chalcopyrite copper aluminium disulphide (#122), +2% uniaxial strain along [001] by DFT-PBE → a-axis length 5.308 Å, c-axis length 10.78 Å, density 3.382 g/cm^3, mean nearest-neighbor separation 2.300 Å, shortest center-to-vertex distance in the Al coordination polyhedron 2.289 Å, first-shell Al bond distance (max.) 2.289 Å; vs experimental value: unstrained CuAlS2 (I-42d): density 3.45 g/cm³; unstrained CuAlS2 (chalcopyrite, I-42d): a = 5.323, c = 10.44 Å (298 K)
Al1 Ge1 Nb1 O8 Si1 (#119) by revTPSS → hole effective mass (harmonic mean over directions) 2.266 m₀
GaAlAs2 (P3m1) by PBE+D3(BJ) (remark: without LO-TO splitting) → top zone-centre optical mode 359 cm^-1
dicopper selenide (#224) by DFT-PBEsol → electron effective mass 0.28 m₀
AlPO4 (P63mc) by PET-OMAD-S (machine-learned potential) → volume 18 Å³ per atom; vs experimental value: AlPO4 (P3121): volume 12.89 Å³/atom (diffraction)
Ag1 Bi1 Cl6 Cs1 Rb1 (#216) by DFT-r2SCAN → density 3.978 g/cm^3, mean nearest-neighbor separation 2.909 Å, a-axis length 10.77 Å, average of the 6 shortest interatomic distances from the Bi site 2.703 Å
demicheleite-(I) (BiSI) (Pnma), -1.5% uniaxial strain along [100] by rev-vdW-DF2 → E(ε) − E(0) 0.781 meV/atom, uniaxial stress (tension positive) -0.516 GPa
nickel monoxide (#136) by rigid-ion Morse (force field) → volume 12 Å³ per atom; vs experimental value: NiO (Fm-3m): volume 9.08 Å³/atom (diffraction)
tellurium (#51) by MACE-MPA-0 (machine-learned potential) (remark: doubtful) → B0 42 GPa; vs experimental value: Te (P3121): bulk modulus 23 GPa (298 K)
Cr1 Mg2 Mo1 O8 (#38) by DFT-PBEsol → a-axis length 6.361 Å, unit cell dimension b 5.618 Å, c-axis length 8.459 Å, density 3.566 g/cm^3, mean nearest-neighbor separation 1.754 Å, shortest center-to-vertex distance in the O coordination polyhedron 1.616 Å
Co1 Fe1 Mn2 (#47), +0.5% biaxial strain in the (001) plane by DFT-r2SCAN → magnetization M 1.7 Bohr magnetons per atom
C1 Na6 Se1 (#187) by PET-MAD-S 1.6 (machine-learned potential) → lowest optical-branch frequency at the BZ center (negative for an imaginary mode) -134.7 cm^-1
WSSe, sheet, +1% biaxial strain in its plane by DFT-PBEsol → E_vac − E_VBM 5.4 eV
Ba1 Ca1 O6 Zr2 (#38) by DFT-PBE (remark: doubtful: it includes the strain energy of another functional's geometry) → ΔHf -3.2 eV/atom
Al2 Au1 Li1 Pd4 (#166) by PET-OMat-S (machine-learned potential) → lowest optical-branch frequency at the BZ center (negative for an imaginary mode) 80.53 cm^-1
double perovskite Ca2FeMoO6, -3% biaxial strain in the (010) plane by SCAN (remark: doubtful) → calculated energy band gap 0.7 eV
GaP (F-43m), on the lattice of InP by DFT-PBE → polycrystalline longitudinal sound velocity 4.418 km s⁻¹, polycrystalline transverse sound velocity 3.202 km s⁻¹, Debye temperature from elastic wave velocities 345.2 K; vs experimental value: unstrained GaP (zincblende, F-43m): Debye temperature 445 K
15R-carborundum by DFT-r2SCAN → volume 11 Å³ per atom; vs experimental value: SiC (P3m1): volume 10.35 Å³/atom (diffraction)
Al1 Ga1 N2 (#156), +1% biaxial strain in the (0001) plane by DFT-r2SCAN → volume 11 Å³ per atom
Ti4Ni7Ga2 (Pbam) by DFT-PBE → calculated gap between occupied and unoccupied bands at the sampled k-points (may overestimate the band gap, reported as 0 below 0.1 eV) 0.00 eV
monoclinic ZrO2 (P21/c) by DFT-r2SCAN → volume 12 Å³ per atom; vs experimental value: volume 11.73 Å³/atom (298 K, diffraction)
Nb1 Ta1 W2 (#216) by DFT-PBE → ΔHf -0.1 eV/atom
Al2 Ga1 (#15), at 4 GPa by DFT-PBEsol → DOS within ~0.2 eV of EF 0.369 states/eV per atom
Se2 Sn1 Zn1 (#166) by MACE-MPA-0 (machine-learned potential) → ΔHf -0.4 eV/atom
L21 AuAgZn2, +2.4% biaxial strain in the (001) plane by SevenNet-l3i5 (machine-learned potential) (remark: without LO-TO splitting) → top zone-centre optical mode 140 cm^-1
Cu3 In2 O6 Sc1 (#12), +1.6% biaxial strain in the (001) plane, other dimensions held by DFT-PBEsol (remark: doubtful) → hole effective mass (harmonic mean over directions) 2.699 m₀, E(ε) − E(0) 4.799 meV/atom
Al2 Ga1 In1 Sb4 (#25), at 4 GPa by DFT-PBEsol (remark: without LO-TO splitting) → top zone-centre optical mode 339 cm^-1
indium monoantimonide, +2.4% uniaxial strain along [111] by DFT-PBE → a-axis length 6.668 Å, density 5.302 g/cm^3, mean nearest-neighbor separation 2.880 Å, shortest center-to-vertex distance in the Sb coordination polyhedron 2.880 Å, first-shell Sb bond distance (max.) 2.911 Å, strain averaged over the two transverse directions -0.481 %; vs experimental value: unstrained InSb (F-43m): a = 6.48 Å (300 K), density 5.8 g/cm³
Se10 Sn2 Ti2 W1, freestanding sheet by DFT-HSE06 → calculated energy band gap 0.0 eV
alpha-MgCl2 (R-3m) by PBE+D3(BJ) → hole effective mass (harmonic mean over directions) 1.284 m₀
Al1 As6 In5 (#8), +1% uniaxial strain along [010] by PET-OMAD-S (machine-learned potential) → volume 27 Å³ per atom
Ta2O5 (I4/mmm) by DFT-PBEsol → volume 19 Å³ per atom; vs experimental value: Ta2O5 (Pmmm): volume 12.73 Å³/atom (diffraction)